Crystal & Space group & Case & Theory & Remark & Result & expt. \\
\hline
Cl4 Cs1 K2 Tl1 & P2/m & biaxially strained by +1.6% in the (001) plane & HISS & - & volume 35 A^3/atom & - \\
Au1 Cu1 O4 Pb2 & P4/mmm & - & r2SCAN & - & frequency of the lowest Γ-point optical mode (negative values denote imaginary frequencies) -73.42 cm⁻¹ & - \\
B2 F10 Li3 Na1 & C2/m & biaxially strained by +1% in the (001) plane & GW (G0W0@HSE06) & - & calculated lowest direct bandgap 12.59 eV & - \\
Cu1 P1 S1 Si1 & R3m & - & r2SCAN & - & volume 18 A^3/atom & - \\
Cl1 K2 O6 Sc1 & Fm$\bar{3}$m & - & PBEsol & - & volume 11 A^3/atom & - \\
C7 Si4 Ti3 & R3m & biaxially strained by +2% in the (10$\bar{1}$0) plane & PET-OMat-S (machine-learned potential) & - & volume 12 A^3/atom & - \\
B8 MgTe & - & under +1.5% shear between [1$\bar{1}$00] and [11$\bar{2}$0] & r2SCAN & - & ε$_{s}$ 18 & unstrained MgTe (β, wurtzite, P63mc): static permittivity = 6.1 \\
As1 Ca2 Mg1 P1 & Cmc2$_{1}$ & +2.4% biaxial strain parallel to (010), zero out-of-plane strain & PBEsol & - & ε$_{s}$ 17 & - \\
Al1 Fe1 & Cmcm & - & vdW-DF-C09 & - & calculated band gap 0.0 eV & Al1 Fe1 (Pm-3m): band gap = 0 eV (metallic, no gap) \\
As1 In1 S4 & I$\bar{4}$ & - & mBJ & - & CBM effective mass 1.11 m_0 & - \\
CuAg3 & Pm-3m & on the lattice of PdAg3 & HSE06 & doubtful & Fermi velocity averaged over the Fermi surface 10.60 10⁵ m/s & - \\
KPtO6I & P312 & +1.5% biaxial strain in the (11-20) plane & rev-vdW-DF2 & - & calculated lowest direct bandgap 2.143 eV & - \\